Calculated properties

- Ca<sub>9</sub>In<sub>4</sub>N in P-1, neutral Ca monovacancy (VCa) (11-fold site), simulation box of 28 atoms: r2SCAN meta-GGA density of states within about 0.4 eV of the Fermi level 0.572 states/eV per atom
- TiPt<sub>2</sub>Ga in Pmmn, neutral Ga monovacancy (VGa), simulation box of 32 atoms: r2SCAN+SOC density of states within about 0.4 eV of the Fermi level 0.490 states/eV per atom
- Ti<sub>2</sub>MnIn in P4/mmm: DFT-LDA (remark: doubtful: it includes the strain energy of another functional's geometry) formation energy -0.29 eV per atom
- Pd<sub>5</sub>S<sub>2</sub> in C2/c, (001) facet, thickness t = 5.3 Å: r2SCAN meta-GGA mean distance to the nearest neighbour 2.291 Å, distance between the film's outermost nuclei 4.864 Å, shortest distance between two atoms 2.215 Å
- KMgSbBr<sub>2</sub>Cl<sub>4</sub> in C2: r2SCAN meta-GGA elastic Debye temperature 154.9 K
- SnGe<sub>4</sub>C in I-4m2: GGA-PBEsol lowest optical phonon at the zone centre (negative if imaginary) 46.10 cm⁻¹
- ordered W<sub>2.5</sub>Mo<sub>2.5</sub>Ge<sub>3</sub> in P1, neutral W antisite on the Mo site (WMo) (6-fold site), pure-element reservoirs, 32-atom supercell: r2SCAN meta-GGA formation energy 0.46 eV
- Cs<sub>4</sub>IrO<sub>4</sub> in C2/m, (010) facet, thickness t = 13.3 Å: GGA-PBEsol electron affinity 2.71 eV
- Ca<sub>3</sub>YHf<sub>2</sub>As<sub>6</sub> in C2/m: r2SCAN meta-GGA density of states within about 0.4 eV of the Fermi level 0.272 states/eV per atom
- TiPd<sub>4</sub>Al<sub>3</sub> in R-3m, Ge-on-Al substitution (GeAl) (site 1 of 2), substitution level 1/12: r2SCAN meta-GGA density of states within about 0.4 eV of the Fermi level 0.489 states/eV per atom
- ScHfZn2 in P4/mmm, (110) surface, 6.9 Å film: r2SCAN meta-GGA density of states within about 0.2 eV of the Fermi level 1.051 states/eV per atom
- Pb<sub>4</sub>SnTe<sub>5</sub> in I4/mmm, (100) facet, thickness t = 9.1 Å: GGA-PBEsol ionization potential 4.54 eV
- CoTeI in Pmmn, atomically thin sheet, 2 ML: DFT-LDA cleavage energy 0.22 J/m²
- WCrFeAl in F-43m, (110) surface, 4.1 Å film: GGA-PBEsol calculated band gap 0.00 eV
- HgS in P42/mnm: Stillinger-Weber (force field) volume 27.1 Å³ per atom [lab value: HgS (F-43m): volume 25.05 Å³/atom (diffraction)]
- SrSn<sub>2</sub>As<sub>2</sub> in R-3m, (11-20) facet, thickness t = 6.3 Å: r2SCAN meta-GGA electron affinity 3.13 eV
- ordered Ge<sub>0.5</sub>Si<sub>0.5</sub>O<sub>2</sub> in Pc, neutral Si antisite on the Ge site (SiGe), pure-element reservoirs, 24-atom supercell: SevenNet-0+D3(BJ) (machine-learned potential) formation energy -3.50 eV
- La<sub>4</sub>InGa<sub>2</sub> in R-3m, (10-11) facet, thickness t = 13.4 Å: HSE06 hybrid DFT density of states within about 0.2 eV of the Fermi level 0.603 states/eV per atom
- In3As2Sb in P63mc, neutral As-on-Sb antisite, 36-atom cell, from the pure elements: GGA-PBEsol formation energy -0.37 eV
- Ba<sub>2</sub>SrCaSe<sub>4</sub> in P2/m: HSE06 hybrid DFT lattice constant a 7.801 Å, lattice constant b 4.505 Å, lattice constant c 7.819 Å, density 4.603 g/cm³, mean distance to the nearest neighbour 3.135 Å, β of the conventional cell 109.4 °
- MnPt<sub>3</sub>O<sub>8</sub>, atomically thin sheet: r2SCAN+rVV10 largest spin moment on one atom 2.768 μB
- BaCaPt<sub>2</sub>Ga<sub>2</sub> in P-3m1, (11-20) facet, thickness t = 8.8 Å: HSE06 hybrid DFT (remark: doubtful: it includes the strain energy of another functional's geometry) surface energy 0.75 J/m²
- ZrNiCuAl in P-6m2: r2SCAN+SOC density of states within about 0.4 eV of the Fermi level 0.527 states/eV per atom
- Zr<sub>2</sub>InN in R-3m, (11-20) facet, thickness t = 4.9 Å: r2SCAN meta-GGA mean distance to the nearest neighbour 2.375 Å, distance between the film's outermost nuclei 3.375 Å, shortest distance between two atoms 2.095 Å
- Co5Pt6Cu in Cmmm: GGA-PBEsol volume 13.0 Å³ per atom
- Zn<sub>7</sub>S<sub>3</sub>Te<sub>2</sub>Se<sub>2</sub> in Imm2: HSE06 hybrid DFT (remark: doubtful: it includes the strain energy of another functional's geometry) energy of mixing from Zn7S3Te4 and Zn7S3Se4 in the Imm2 structure 7.402 meV/atom
- La<sub>5</sub>TlSe<sub>3</sub>S in Cm: r2SCAN meta-GGA volume 29.3 Å³ per atom
- Cr<sub>2</sub>Ta<sub>2</sub>C<sub>3</sub> in P-1, Zr-on-Ta substitution (ZrTa), substitution level 1/10: r2SCAN meta-GGA density of states within about 0.4 eV of the Fermi level 0.471 states/eV per atom
- Cd<sub>3</sub>O<sub>2</sub>Cl<sub>2</sub> in P2<sub>1</sub>/c, (001) facet, thickness t = 11.9 Å: GGA-PBEsol electron affinity 4.89 eV
- Pd6AgAlGa in Fmm2: GGA-PBEsol longitudinal speed of sound in a polycrystal 4.768 km/s, transverse speed of sound in a polycrystal 2.161 km/s, elastic Debye temperature 297.1 K
- Li<sub>2</sub>HgBr<sub>4</sub> in P-42m, Sb-on-Hg substitution (SbHg), substitution level 1/4: PBEsol+D3(BJ) calculated widest gap near the Fermi level 2.198 eV, calculated gap between filled and empty levels 0.000 eV
- FrCdP in P4/nmm, (100) surface, 9.0 Å film: N12-SX electron affinity 2.17 eV